formula  symmetry  system  experimental value  theory  result
LiSrVO4  Cc  -  -  r2SCAN+rVV10  static relative permittivity 8.0
AgAlS2  P3m1  -  volume = 18.14 Å³/atom (diffraction)  r2SCAN  mean atomic volume 18.4 A^3/atom
double perovskite Ba2MnMoO6  Fm-3m  -  -  PBE  formation energy -2.35 eV per atom
K2MnVCl6  P21/c  -  -  PBE  mass density 2.69 g/cc; energy above the convex hull of competing phases 33 meV per atom; E_coh 3.45 eV per atom
U2TaC3  R-3m  -  -  BEEF-vdW  mass density 14.25 g/cc; density of states at the Fermi level 1.07 per eV per atom
CoMnO2  Pmn2_1  transition: Néel  -  r2SCAN+U fit to orders  Weiss constant from a fit to ordered spin states -638 K
Cs3NiO2(O2)2  C2  -  -  r2SCAN+U  highest magnetic moment on any atom 0.79 μB; μ_0M_s 0.00 T; energy of the lowest non-ferromagnetic order relative to the ferromagnetic state -2 meV per magnetic atom
KMnCl4  P-1  -  -  r2SCAN+U+rVV10  magnetization M 0.67 μB/atom
Na5AgBi2  I-42d  -  -  r2SCAN+rVV10  magnetization M 0.00 μB/atom
Y2Mn3S6  C2/m  -  -  r2SCAN  mean atomic volume 21.1 A^3/atom
ScCrN2  C2/c  -  -  HSE06  theoretical direct band gap 2.74 eV
RaThBr6  P-31c  -  -  HSE06  theoretical energy band gap 5.46 eV
CaCuSF  P4/nmm  -  -  HSE06  formation energy -2.22 eV per atom
CaCd2  Fd-3m  -  -  PBE  magnetization M 0.00 μB/atom
Rb2KAu7  R3m  -  -  r2SCAN  magnetization M 0.00 μB/atom
Mg2SiO4  I-42d  -  Mg2SiO4 (Pnma): volume = 10.37 Å³/atom (298 K, diffraction)  r2SCAN  mean atomic volume 11.1 A^3/atom
AcSn2Br7  Pm  -  -  r2SCAN+rVV10  theoretical energy band gap 2.46 eV
TaMo2O6  P4_2nm  -  -  r2SCAN+U  mass density 7.30 g/cc; energy above the convex hull of competing phases 8 meV per atom
Cs2ThF6  P-3  -  -  r2SCAN  mean atomic volume 21.6 A^3/atom
Sc(OH)2Br  P-1  -  -  r2SCAN+rVV10  theoretical energy band gap 3.93 eV
IrVO4  Pnc2  -  -  r2SCAN+rVV10  formation energy -1.81 eV per atom
Sr4MnO5  Pmn2_1  -  -  r2SCAN+U  magnetization M 0.00 μB/atom
Na2Ir3CdGe4  C222  -  -  r2SCAN  formation energy -0.25 eV per atom
shandite-type Ni3Sn2S2  R-3m  -  volume = 16.19 Å³/atom (diffraction)  r2SCAN+rVV10  mean atomic volume 16.0 A^3/atom
LuTiVB6  P6/mmm  -  -  r2SCAN  formation energy -0.89 eV per atom
MnHfO3  Ibca  -  -  r2SCAN+U  mass density 7.53 g/cc; energy above the convex hull of competing phases 32 meV per atom
MoCl4  P-31m  -  -  r2SCAN+U+rVV10  magnetization M 0.00 μB/atom
MnPdAu  P4/nmm  -  -  r2SCAN  formation energy -0.34 eV per atom
K6AsI3  R-3  -  -  PBE  mean atomic volume 55.2 A^3/atom
SrMnRhO6  P312  -  -  r2SCAN+U  mass density 4.78 g/cc
WBO4  I41/amd  -  -  r2SCAN  mass density 8.09 g/cc; energy above the convex hull of competing phases 108 meV per atom
CaMnF5  C2/c  -  -  r2SCAN+U  maximal altermagnetic spin-splitting energy 0.01 eV; average altermagnetic spin splitting 0.004 eV; stabilization energy of the best altermagnetic state over the best non-altermagnetic state 0.0 meV per magnetic atom